Na2Sb2(C2O4)F6 (C2/c): theory against experiment

Volume. Calculations give 13.37 Å³/atom with r²SCAN+rVV10 and 13.88 Å³/atom with DFT-r2SCAN. In the lab it is 13.81 Å³/atom (diffraction).